Experimentally, unstrained GaN (P63mc) has a volume of 11.52 Å³/atom (diffraction).
Q: What does PET-OMAD-S (machine-learned potential) give for wurtzite gallium(III) nitride (+3% (0001) biaxial strain)?
A: The cell volume per atom is 12 Å³ per atom.

Task: estimate the PBEsol result for MnFe2Co3 (Cmmm) (remark: doubtful: it includes the strain energy of another functional's geometry).
Answer: ΔHf 0.0 eV/atom

Task: estimate the r2SCAN result for Al1 C2 Mn2 (Cmmm, orthorhombic).
Answer: magnetization M 0.8 Bohr magnetons per atom

Q: What does PBE give for InGaN2 (P3m1)?
A: The cell volume per atom is 14 Å³ per atom.

Q: What does SevenNet-0 (machine-learned potential) give for Ca1 O3 Sr2 (P-3m1, trigonal) (-1.2% (0001) biaxial strain)?
A: The strain energy per atom is 2.629 meV atom⁻¹ and the average in-plane stress (σxx + σyy)/2 (tensile > 0) is -2.155 GPa.

Q: What does MACE-MPA-0 (machine-learned potential) give for Al1 In1 Se3 (R32, rhombohedral)?
A: The elastic stiffness c44 is 15.04 GPa, the Poisson's ratio (Voigt–Reuss–Hill average) is 0.362, the speed of sound (longitudinal, polycrystalline) is 4.027 km/s, the polycrystalline shear wave velocity is 1.871 km/s and the θD from the mean sound velocity is 218.6 K.

Q: What does PBEsol give for Hf1 Mn1 O6 Sr2 (P4/mmm, tetragonal) (+2.4% equibiaxial strain in (001), other strain components zero) (remark: not the ground state)?
A: The average distance from each atom to its closest neighbor is 2.116 Å, the shortest Hf nearest-neighbour distance is 2.042 Å and the maximum first-shell bond length around hafnium is 2.064 Å.

Experimentally, GaTe0.5Se0.5 (alloy, monoclinic, C2/m) has a band gap of 1.8 eV (nanostructure, photoluminescence).
Q: What does HSE06@PBE give for Ga2 Se1 Te1 (R3m, rhombohedral) (+2% equibiaxial strain in (0001), other strain components zero)?
A: The theoretical lowest direct band-gap energy E_dir is 0.280 eV.